Simulation summary

When NiAs-type MnTe ((0001) plane strained biaxially by -1%) is calculated with SCAN, the largest local magnetic moment (spin contribution) is 4.144 μB. As measured, unstrained MnTe (P63/mmc) has an ordered moment of 4.62 μB (single crystal, for Mn, 2 K, single-crystal neutron diffraction).
When Rb$_3$MnO$_3$ (rubidium manganese oxide) in P2$_1$/c, #14 is calculated with PBE+U, the largest local magnetic moment (spin contribution) is 3.750 μB.
We ran PBE0 on ScLaBiFeO6 in R3 (+1.5% uniaxial strain along [0001]) (remark: not the ground state) and found that its largest local magnetic moment (spin contribution) is 3.975 μB.
We ran rev-vdW-DF2 on CrOCl in P2/c, #13 and found that its largest local magnetic moment (spin contribution) is 2.697 μB.
When MgFe$_3$Si$_2$O$_8$ in C2/m, #12 is calculated with PBE+U, the largest local magnetic moment (spin contribution) is 3.730 μB.
When Ba2HfCrO6 in I4/mmm is calculated with DFT-r2SCAN, the largest local magnetic moment (spin contribution) is 2.040 μB.
When NiPO4 in P3_121 is calculated with DFT-r2SCAN, the largest local magnetic moment (spin contribution) is 2.019 μB.
When W$_2$TiVO$_8$ (tungsten titanium vanadium oxide) in Immm, #71 ((001) plane strained biaxially by +1.2%) is calculated with DFT-HSE06 (remark: not the ground state), the largest local magnetic moment (spin contribution) is 1.530 μB.